compound; space group; functional; result; observed
Tl2NiCl3F; Immm; r2SCAN+U; net magnetic moment 0.00 μB/atom; -
Al2MoO6; #136; DFT (r2SCAN); "electrons per atom (filled shells, Al 3p) 0.6; band centre from the valence band top (filled shells, Al 3p) -4.67 eV; electrons per atom (filled shells, Mo 4d) 3.3; band centre from the valence band top (filled shells, Mo 4d) -5.08 eV; electrons per atom (filled shells, O 2p) 5.0; band centre from the valence band top (filled shells, O 2p) -3.23 eV"; -
La5Ir2Sb; #140; DFT (r2SCAN); "mean Bader basin volume (La) 25.5 Å³; mean Bader basin volume (Ir) 31.7 Å³; mean Bader basin volume (Sb) 42.5 Å³"; -
C4H8CdF4MoN2O4; #154; r2SCAN+rVV10; volume 10.4 Å³/atom; volume 10.88 Å³/atom (153 K, diffraction)
NiCrAsO6; #102; r2SCAN+U; "electrons per atom (filled shells, As 4p) 1.1; band centre from the Fermi level (filled shells, As 4p) -6.51 eV; electrons per atom (filled shells, O 2p) 4.9; band centre from the Fermi level (filled shells, O 2p) -3.71 eV"; -
BaLa5S8; #82; DFT (r2SCAN); "reflectance (450 nm) 25 %; reflectance (550 nm) 21 %; reflectance (633 nm) 19 %; reflectance (650 nm) 19 %"; -
C18H32CdN6O6S2; #2; r2SCAN+rVV10 shifted to the HSE06 gap; "refractive index at 589 nm (at 55° from b) 1.60; refractive index at 589 nm (at 37° from a) 1.79; refractive index at 589 nm (at 34° from c) 1.84"; -
Y3Fe7Al2; #166; DFT (r2SCAN); "nearest neighbours (Fe–Al) 2.54 Å; nearest neighbours (Fe–Fe) 2.54 Å; nearest neighbours (Y–Fe) 2.98 Å; nearest neighbours (Y–Al) 3.02 Å"; -
Sr2BiScO6; #225; r2SCAN shifted to the HSE06 gap; "refractive index at long wavelengths 1.98; electronic permittivity 3.93; refractive index at 589 nm 2.03; Abbe number 30; onset of direct absorption at 1 per μm 4.69 eV; calculated onset above band gap 0.83 eV"; -
Y2AgGa2; #127; DFT (r2SCAN); "electrons per atom (filled shells, Y 4d) 2.1; band centre from the Fermi level (filled shells, Y 4d) -1.74 eV; electrons per atom (filled shells, Ag 4d) 9.7; band centre from the Fermi level (filled shells, Ag 4d) -4.92 eV; electrons per atom (filled shells, Ga 4s) 1.2; band centre from the Fermi level (filled shells, Ga 4s) -6.38 eV"; -
Ir4PdGa5; #123; DFT (r2SCAN); volume 14.0 Å³/atom; -
Nb6MoCo; #139; DFT (r2SCAN); "width of hyperbolic range 0.00 eV; mean interband ε2 from 800 to 2500 nm 61"; -